Calculated properties

| formula | space group | case | functional | remark | ΔE<sub>f</sub> [eV/atom] | experiment |
|---|---|---|---|---|---|---|
| tetragonal LaPt<sub>2</sub>Ge<sub>2</sub> | - | - | LAK | doubtful: it includes the strain energy of another functional's geometry | -1.01 | - |
| Y<sub>6</sub>Ga<sub>2</sub>O | #225 | - | r2SCAN | - | -0.95 | - |
| PdCu4Ag2In2 | C2/m | - | PBEsol | - | -0.05 | - |
| Ca4RhSn3 | Pmm2 | - | r2SCAN | - | -0.65 | - |
| Na<sub>2</sub>Au<sub>2</sub>SeS<sub>5</sub> | #5 | - | TPSS | doubtful: it includes the strain energy of another functional's geometry | -0.30 | - |
| MnCo<sub>2</sub>Ir<sub>2</sub>ZnGa<sub>2</sub> | #99 | - | r2SCAN | - | -0.31 | - |
| RhAgCu6 | Pmm2 | - | PET-OMat-S (machine-learned potential) | - | 0.07 | - |
| TiFe3Ga2 | P4/mmm | - | BLYP | doubtful: it includes the strain energy of another functional's geometry | -0.09 | - |
| TaCo | #11 | - | r2SCAN | - | -0.15 | - |
| Mn2Rh3Sb | P-3m1 | - | PBEsol | - | -0.24 | - |
| Co3Pt7 | C2/m | - | r2SCAN-L | doubtful: it includes the strain energy of another functional's geometry | -0.04 | - |
| LaLuGeN2O2 | P3m1 | - | rSCAN | doubtful: it includes the strain energy of another functional's geometry | -1.86 | - |
| In<sub>3</sub>AlGa<sub>2</sub>P<sub>3</sub>Sb<sub>3</sub> | #157 | - | LDA | doubtful: it includes the strain energy of another functional's geometry | -0.17 | - |
| WS<sub>2</sub> | #166 | - | HSE06+D3(BJ) | - | -0.66 | WS2 (hexagonal, P63/mmc): formation enthalpy = -259.4 kJ/mol, or -0.8962 eV/atom (298 K) |
| InB2P3 | P63/m | - | LDA | doubtful: it includes the strain energy of another functional's geometry | 0.22 | - |
| C<sub>8</sub>H<sub>9</sub>N<sub>3</sub>O<sub>2</sub>Se<sub>2</sub> | #2 | - | LDA | doubtful: it includes the strain energy of another functional's geometry | -0.09 | - |
| Cd<sub>4</sub>HgO<sub>5</sub> | #87 | - | MACE-MPA-0 (machine-learned potential) | - | -0.97 | - |
| LaLuCl<sub>2</sub>Br<sub>4</sub> | #5 | - | r2SCAN+D3(BJ) | - | -2.45 | - |
| Hg<sub>4</sub>P<sub>2</sub>BrCl | #82 | - | r2SCAN | - | -0.25 | - |
| Sc<sub>3</sub>CoIn<sub>2</sub> | #123 | - | WC | doubtful: it includes the strain energy of another functional's geometry | -0.48 | - |
| Pd<sub>3</sub>InSn<sub>2</sub> | #191 | ordered, space group P6/mmm, 30% unlike pairs | r2SCAN | - | -0.47 | - |
| BaHfSe<sub>3</sub> | #194 | - | optPBE-vdW | - | -1.68 | - |
| RuCo<sub>3</sub>Al<sub>4</sub> | #123 | - | r2SCAN | - | -0.60 | - |
| HfPtS<sub>3</sub>Te | #156 | - | LDA | doubtful: it includes the strain energy of another functional's geometry | -1.01 | - |
| ZrGeO<sub>4</sub> | #141 | - | PBEsol | - | -2.62 | - |
| Zr3TaC2 | C2/m | - | LDA | doubtful: it includes the strain energy of another functional's geometry | -0.62 | - |
| TiHg | #129 | - | MS2 | doubtful: it includes the strain energy of another functional's geometry | -0.11 | - |
| KS | P63/mmc | started as wurtzite | LDA | doubtful: it includes the strain energy of another functional's geometry | -0.25 | K2S2 (P-62m): formation enthalpy = -432 kJ/mol, or -1.12 eV/atom (powder, 298.15 K, National Bureau of Standards selected value from evaluated thermochemical measurements) |
| Mn<sub>2</sub>VS<sub>4</sub> | #12 | - | PBEsol | - | -0.80 | - |
| BaPbRhGe2 | I4mm | - | LDA | - | -0.54 | - |
| Cs2Rb2KCuP2 | R-3m | - | LDA | doubtful: it includes the strain energy of another functional's geometry | -0.32 | - |
| TiRhAgAl | #119 | - | vdW-DF-cx | - | -0.35 | - |